First-principles data

PtNi3GeSi3 (Pm), at 6 GPa; PET-OMat-S (machine-learned potential); V/N 12.9 Å³ per atom
platinum monogermanide (P2_13); GGA-PBE; V/N 16.8 Å³ per atom; vs measured: PtGe (Pnma): volume = 16.08 Å³/atom (diffraction)